Computed values

Experiment gives MgCr2O4 (Fd-3m) a formation enthalpy of -1783.6 kJ/mol (picrochromite, 298.15 K). We ran r²SCAN+U on spinel magnesium chromite and found that its E_f is -2.62 eV atom⁻¹.
When a (100) slab of strontium oxyorthosilicate [P4/ncc, no. 130] is calculated with r2SCAN meta-GGA, the r2SCAN-calculated energy of nondissociative adsorption of H2 is -0.15 eV.
When Se3 Sn1 Sr2 [C2/m, no. 12] is calculated with r²SCAN+rVV10, the magnetic moment is 0.00 Bohr magnetons per atom.
We ran r2SCAN meta-GGA on the (101) surface of KSrCaNF2 [P21/m] and found that its ionization potential is 2.15 eV.
When rhodium orthovanadate [P2/c, no. 13] is calculated with r²SCAN+U, the E_f is -1.75 eV atom⁻¹.
We ran HSE06 hybrid DFT on S2 Sc2 Se1 [Immm, no. 71] and found that its calculated min. direct gap is 2.59 eV, its crystal density is 3.39 g/cm^3 and its formation energy with respect to competing phases is 17 meV/atom.
We ran HSE06 hybrid DFT on SrCa(O2)2 [P4/mmm] and found that its calculated band gap is 4.80 eV.
We ran r2SCAN meta-GGA on Al2 C2 Ti3 [R-3m, no. 166] (no spin) and found that its E_f is -0.74 eV atom⁻¹.
We ran r2SCAN meta-GGA on a (102) slab of Al1 Cu3 [Pmmn, no. 59] and found that its surface energy γ is 1.62 J/m².
We ran r²SCAN+rVV10 on Cl1 Cu3 S1 [P3m1, no. 156] (no spin) and found that its crystal density is 3.59 g/cm^3 and its cohesive energy per atom is 3.50 eV atom⁻¹.
When a (0001) slab of Al2 C3 Ca1 Zr4 [P-3m1, no. 164] is calculated with r2SCAN meta-GGA, the surface energy γ is 1.03 J/m².
We ran r²SCAN+U+rVV10 on I4 In2 Mn1 [I-42m, no. 121] and found that its mean atomic volume is 40.4 Å³/atom.
When Ag8 In3 Lu1 Sm4 [Pm-3m, no. 221] is calculated with r2SCAN meta-GGA, the crystal density is 9.23 g/cm^3 and the DOS at E_F is 0.549 per eV per atom.
When Li2GeO3 (Cmc21) is measured, the volume is 10.66 Å³/atom (diffraction). We ran DFT (PBEsol) on lithium metagermanate [C2/c, no. 15] (compare: mixture) and found that its volume V from the PBE functional revised for solids (PBEsol) is 8.44 Å³/atom and its energy of formation ΔE_f (GGA-PBEsol) is -2.040 eV atom⁻¹.
When Cl3 Ga7 H3 P7 [C2/m, no. 12] is calculated with r²SCAN+rVV10, the G is 18 GPa and the E is 46 GPa.
When C-type lutetium(III) oxide is calculated with DD-r²SCANH with spin-orbit coupling, the energy by which the lowest direct gap exceeds the band gap with the DD-r2SCANH functional is 0.00 eV.
We ran r2SCAN meta-GGA on the (001) surface of Zr3Ga [Pmma] and found that its vacuum work function is 3.39 eV.
When Co3Ni [P63/mmc] is calculated with r2SCAN meta-GGA, the G is 115 GPa and the E is 294 GPa.
When Be1 Hf1 Mn1 O4 [Pnma, no. 62] is calculated with r²SCAN+U, the maximum on-site magnetic moment is 4.20 μB, the magnetization is 0.00 T and the energy of the lowest non-ferromagnetic order relative to the ferromagnetic state is -13 meV per magnetic atom.
When Gd1 Ge6 In11 Se1 Te35 [P1, no. 1] is calculated with r²SCAN+rVV10, the E_f is -0.21 eV atom⁻¹.
When a (10-2) slab of Fe7 Mn2 Si3 [P2_1/m, no. 11] is calculated with r2SCAN meta-GGA, the surface energy γ is 1.91 J/m².
When Cu4In4PTe7 [F-43m] is calculated with r2SCAN meta-GGA, the E_f is -0.31 eV atom⁻¹.
When a neutral N vacancy in Ti7WN8 [P-43m] (N-rich) is calculated with r2SCAN meta-GGA, the formation enthalpy is 0.63 eV.
When antimony arsenide [R3m, no. 160] is calculated with r²SCAN+D4, the G is 29 GPa and the E is 71 GPa.